When Cs2PbCl6 (Fm-3m) is measured, the volume is 31.38 Å³/atom (diffraction). vacancy-ordered double perovskite Cs<sub>2</sub>PbCl<sub>6</sub> was studied in PET-OMat-S (machine-learned potential), where its atomic volume equals 35.5 A^3/atom.